Calculated properties

MS1 predicts that monoclinic Bi3Ga2SbTe9 (space group Cm) has a calculated smallest direct gap of 0.496 eV.
HSE03 gives an orthorhombic Ca2MgO3(001) slab (space group Immm) (film 9.8 angstroms in thickness) a calculated smallest direct gap of 2.899 eV.
HSEsol+SOC gives an orthorhombic PtSeSn(100) slab (space group Pca21) (film 6.3 angstroms in thickness) a calculated smallest direct gap of 0.683 eV.
r2SCAN gives the (010) surface of Pb4SnSe2Te3 (space group Cm) (8.9 Å film) a calculated smallest direct gap of 1.188 eV.
HSE12s gives tetragonal Mg2O3Zn (space group P4/nmm) a calculated smallest direct gap of 5.296 eV.
HSE06 predicts that the (110) surface of Cs2Ga2As2O (space group C2/m) (3.8 Å film) has a calculated smallest direct gap of 2.036 eV.
HSE06 gives the (100) surface of Ga5P2As2Sb (space group C2) (13.4 Å film) a calculated smallest direct gap of 1.515 eV.
HSE06 gives monoclinic Pb3S2Se (space group P21/m) a calculated smallest direct gap of 0.850 eV.
HSE06 gives orthorhombic Bi2O6Se (space group Ccce) a calculated smallest direct gap of 3.601 eV.
PBEsol predicts that tetragonal ordered PbS0.5Se0.5 (space group P4/nmm) has a calculated smallest direct gap of 0.153 eV. Experiment gives PbS0.5Se0.5 (alloy, Fm-3m) a band gap of 0.33 eV (300 K).
HSE06@PBE gives rock-salt NaCl a calculated smallest direct gap of 6.513 eV. When NaCl (Fm-3m) is measured, the band gap is 8.6 eV (NaCl structure).
r2SCAN+D3(BJ) gives the (100) surface of NaMg2InSe4 (space group I-42m) (15.6 Å film) a calculated smallest direct gap of 1.753 eV.
r2SCAN+D3(BJ) gives a sheet of InAlCl6 (space group C2) (2 layers) a calculated smallest direct gap of 4.622 eV.
HSE06 gives the (010) surface of Mg2Pb2Se3Te (space group P1) (10.4 Å film) (remark: doubtful: the cell's symmetry or starting geometry may have kept it from a lower structure) a calculated smallest direct gap of 1.613 eV.
LDA predicts that a nanosheet of monoclinic BiGeSbTe4 (space group C2/m) (layer count 1) has a calculated smallest direct gap of 1.002 eV. Experiment gives bulk BiGeSbTe4 (trigonal, R-3m) a band gap of 0.2 eV.
HSE06 predicts that rhombohedral ordered PbS0.6Te0.4 (space group R-3m) has a calculated smallest direct gap of 0.849 eV and an orientationally averaged effective hole mass (harmonic average) of 0.173 m_0.
r2SCAN+D4 predicts that a rhombohedral bismuth sulphide(0001) slab (space group R-3c) (film 6.2 angstroms in thickness) has a calculated smallest direct gap of 1.451 eV. Experimentally, Bi2S3 (Pnma) has a smallest direct gap of 1.7 eV (electrodeposited film).
HSE06 gives the (100) surface of InAlSb2 (space group P-4m2) (15.7 Å film) a calculated smallest direct gap of 1.259 eV.
HSE06 gives a tetragonal vanadium(III) nitride(110) slab (space group I41md) (film 7.5 angstroms in thickness) a calculated smallest direct gap of 0.751 eV.
LDA predicts that a triclinic As2CdGeRb(001) slab (space group P-1) (film 12.2 angstroms in thickness) has a calculated smallest direct gap of 1.004 eV.
GAM predicts that a nanosheet of rhombohedral gallium monotelluride (space group R-3m) (layer count 1) has a calculated smallest direct gap of 1.786 eV. As measured, GaTe (P63/mmc) has a smallest direct gap of 1.45 eV (film, optical transmission).
LDA predicts that tetragonal AlAs5Ga2In2 (space group I-4m2) has a calculated smallest direct gap of 0.149 eV.
HISS predicts that a monoclinic HgK2Te2(110) slab (space group C2/m) (film 14.6 angstroms in thickness) has a calculated smallest direct gap of 2.756 eV.
GW (G₀W₀@r2SCAN) gives monoclinic ordered Cs0.6Rb0.4I (space group C2/m) a calculated smallest direct gap of 6.062 eV.